DFT results

When Mo3 Se4 Te2 (space group P-3m1) is calculated with GGA-PBEsol (remark: doubtful: it includes the strain energy of another functional's geometry), the formation enthalpy is -0.3 eV atom⁻¹.

When Ag<sub>2</sub>O<sub>3</sub> (silver(III) oxide) (space group Fdd2) (under uniaxial strain of +3% in the [001] direction) is calculated with GGA-PBEsol, the atomic volume is 13 Å³ per atom. When unstrained Ag2O3 (Fdd2) is measured, the volume is 12.36 Å³/atom (diffraction).

When Ga1 La4 Mg3 (space group R-3m) is calculated with HISS (remark: without LO-TO splitting), the highest Γ-point phonon frequency is 208 1/cm.

We ran GGA-PBEsol on InGa3NAs3 (space group Pm) (+2% biaxial strain in the (010) plane) and found that its theoretical band gap is 0.0 eV.

We ran HSE06+BSE on La1 O6 Sr2 Ta1 (space group C2/m) (remark: doubtful) and found that its binding energy E<sub>b</sub> of the lowest-energy direct exciton is 0.732 eV, its lowest bright exciton energy is 4.866 eV and its index of refraction n at a wavelength of 589 nm accounting for electron-hole attraction is 2.134.

When Pd5Pt3Si4 (space group I-42m) is calculated with vdW-DF-cx (remark: doubtful: it includes the strain energy of another functional's geometry), the Pt<sub>2</sub>Si–Pd<sub>2</sub>Si mixing energy (I4/mmm endmembers as reference) is -17.07 meV/atom.

When In1 Ru1 Sc2 (space group P4/mmm) is calculated with PBEsol+DMFT, the maximum long-time d-shell magnetic moment in the paramagnetic phase is 0.011 Bohr magnetons, the maximum equal-time d-shell moment is 1.453 Bohr magnetons and the quasiparticle mass enhancement is 1.030.

We ran PET-OMat-S (machine-learned potential) on CdHgSTe (space group Pm) and found that its Debye temperature Θ<sub>D</sub> from the average sound velocity is 155.1 K.

When Ag1 C2 K1 (space group P4/mmm) is calculated with r²SCAN (remark: without LO-TO splitting), the highest Γ-point phonon frequency is 2015 1/cm. Measurements on it find a highest zone-centre phonon of 1963 cm⁻¹ (Raman).

When Cl2 H2 K3 Na1 O2 (space group Pm) is calculated with DFT-LDA, the atomic volume is 18 Å³ per atom.

We ran HISS on TiTa3C2 (space group P3m1) and found that its lowest ω<sub>opt</sub>(Γ) (< 0 if imaginary) is 65.30 1/cm.

We ran HSE on Cu1 Ir1 Pt2 (space group Pmmm) and found that its theoretical band gap is 0.0 eV.

When MgLu2C2 (space group P-3m1) is calculated with GGA-PBEsol, the theoretical band gap is 0.0 eV.

We ran HSE on Co1 Ru5 Ta2 (space group I4/mmm) and found that its DOS within ~0.4 eV of E<sub>F</sub> is 0.804 states/eV per atom, its modulus of rigidity (Hill average) is 140.4 GPa, its isotropic Young's modulus in the Voigt–Reuss–Hill (VRH) scheme is 365.4 GPa, its highest phonon frequency at q = 0 for the cell used in the calculation is 252.0 1/cm, its TaCo<sub>3</sub>–TaRu<sub>3</sub> mixing energy (Pm-3m endmembers as reference) is 30.27 meV/atom and its ν<sub>H</sub> is 0.301.

We ran r²SCAN on C6 Si5 Sn1 (space group Pmm2) and found that its lattice parameter a is 3.153 Å, its b lattice parameter is 9.505 Å, its lattice constant c is 4.466 Å, its calculated density is 4.110 g/cm3 and its average nearest-neighbor distance is 1.904 Å.

We ran MACE-MPA-0+D3(BJ) (machine-learned potential) on Cl1 Sb1 Se1 (space group C2/m) and found that its atomic volume is 29 Å³ per atom.